Computed values

Hf4SeS3Te4, neutral vacant tellurium site (site 2 of 2) in a sheet, 36-atom host supercell | r²SCAN (remark: doubtful) | E_vac − E_F: 4.58 eV
SnSe, sheet | revPBE | ionization potential (IP): 4.54 eV
half-Heusler LuPtBi, (110)-oriented surface, 6.9 Å thick layer | GGA-PBE | density of states N(E) averaged over approximately E_F ± 0.2 eV: 0.316 states/eV per atom
Mg2CdZnO4 (space group P4/mmm, No. 123) | PBE+U (remark: doubtful: the gap is so narrow that the bands may be inverted) | hole conductivity effective mass (directional harmonic mean): 0.684 m0
chromium gallium carbide MAX phase, (10-10)-oriented surface, 7.4 Å thick layer | GGA-PBEsol | surface formation energy: 2.87 J/m^2
Mo2Fe (space group Fmmm, No. 69), (001)-oriented surface, 6.4 Å thick layer | GGA-PBE | mean nearest-neighbour distance: 2.578 Å | distance between the top and bottom atomic planes of the slab: 4.084 Å | shortest interatomic distance: 2.578 Å
ScBiFe2O6 (space group R3, No. 146) | vdW-DF-cx (remark: not the ground state; doubtful: the average over energy may be far from the value at the Fermi level itself, and can even change the other way) | density of states N(E) averaged over approximately E_F ± 0.4 eV: 0.316 states/eV per atom | spin polarization near the Fermi level: -11.86 %
alpha-germanium(II) selenide (space group Pnma, No. 62) | rev-vdW-DF2 | computed electronic band gap: 0.66 eV [experimental value: band gap = 1.2 eV (optical)]
HfSnS4 (space group Imma, No. 74), (110)-oriented surface, 7.7 Å thick layer | GGA-PBE | computed electronic band gap: 0.93 eV
rock-salt CsF (space group Fm-3m), (110) surface, 10.5 Å film | GGA-PBEsol | electron affinity (EA): 0.80 eV
WMo6C7 (space group P-6m2) | SCAN | density of states N(E) averaged over approximately E_F ± 0.4 eV: 0.201 states/eV per atom
ordered Ba0.75Sr0.25 (space group Fm-3m, No. 225), (110)-oriented surface, 13.7 Å thick layer | GGA-PBEsol | mean nearest-neighbour distance: 4.112 Å | distance between the top and bottom atomic planes of the slab: 10.25 Å | shortest interatomic distance: 4.063 Å
ordered InP0.5As0.5 (space group P-4m2, No. 115), neutral native indium interstitial, 32-atom supercell, referenced to the pure elements | SevenNet-l3i5 (machine-learned potential) | ΔE_f: 2.27 eV
CaCdZn4Ge2 (space group R-3m, No. 166), neutral antisite zinc on the germanium sublattice, 32-atom supercell, referenced to the pure elements | GGA-PBE | ΔE_f: 0.16 eV
ordered Sn0.5Si0.5O2 (space group Cmmm, No. 65), (010)-oriented surface, 13.0 Å thick layer | HSE06@PBE | ionization potential (IP): 8.62 eV
ordered Hf0.5Zr0.5O2 (space group Pmmn, No. 59), (010)-oriented surface, 5.4 Å thick layer | HSE06@PBE | computed electronic band gap: 4.31 eV
ordered Zr0.5Ti0.5Br (space group P3m1, No. 156) | PBE+D3(BJ) | heat of formation: -0.99 eV/atom
half-Heusler TiNiSi, cobalt replacing nickel, x_Co = 12.5% | GGA-PBEsol | computed width of the largest electronic gap close to E_F: 0.775 eV | computed gap between the highest occupied and lowest unoccupied levels: 0.000 eV
ordered Ge0.25Si0.75 (space group P3m1, No. 156), gallium replacing silicon (site 9 of 9), x_Ga = 11.1% | GGA-PBEsol | a: 3.864 Å | unit cell dimension c: 19.52 Å
aluminium antimonide (space group P1, No. 1), neutral interstitial hydrogen, Sb-rich case, periodic cell with 30 atoms | MACE-MPA-0 (machine-learned potential) | ΔE_f: 0.18 eV
Hf2TiS6 (space group C2/m, No. 12), 2D sheet, 1L nanosheet | WC | electron affinity (EA): 5.59 eV
10H-plumbous iodide, 2D sheet, number of layers: 3 | PET-OMat-S+D3(BJ) (machine-learned potential) | energy of cleavage: 0.20 J/m^2
Ga4AlAs4Sb (space group Cm, No. 8) | MACE-MPA-0 (machine-learned potential) (remark: without LO-TO splitting) | highest optical phonon frequency at Γ: 329 cm⁻¹
ordered AlAs0.25Sb0.75 (space group Cm, No. 8) | TPSS | hole conductivity effective mass (directional harmonic mean): 0.213 m0
SnPbSi4Ge6 (space group Pm, No. 6) | PET-OMAD-S (machine-learned potential) | K_0: 63 GPa
H2CrO2 (space group Cmc21), sheet, 1 layer | rVV10 (remark: not the ground state) | net magnetization: 0.80 μ_B/atom
IrS2 (space group Pa-3) | GGA-PBEsol | volume per atom: 15.2 Å³ per atom [experimental value: IrS2 (Pnma): volume = 16.54 Å³/atom (diffraction)]
Sc2MgZnAl2O8 (space group Imm2) | SevenNet-l3i5 (machine-learned potential) | heat of formation: -2.90 eV/atom
ordered Si0.5Ge0.5 (space group I-4m2, No. 119), neutral vacant silicon site (next to 2 Ge and 2 Si), Si-rich case, periodic cell with 30 atoms | GGA-PBEsol | ΔE_f: 2.99 eV
Pb4HfNbTi2O12 (space group Amm2, No. 38) | SevenNet-0 (machine-learned potential) | isotropic shear modulus μ (Hill approximation): 48.70 GPa | Young's modulus (Voigt–Reuss–Hill average): 125.9 GPa | highest zone-center phonon frequency of the computed cell: 766.5 cm⁻¹ | energy relative to the composition-weighted average of Pb2HfTiO6 and Pb2NbTiO6 in their Pmm2 forms: -11.07 meV atom⁻¹
ordered GaAs0.5Sb0.5 (space group P3m1, No. 156), silicon replacing gallium (next to 3 As and 1 Sb), 1 out of 18 | GGA-PBE | computed gap between the highest occupied and lowest unoccupied levels: 0.000 eV
LaSH (space group P4/nmm), (100) surface, 16.3 Å film | GGA-PBE | electron affinity (EA): 3.14 eV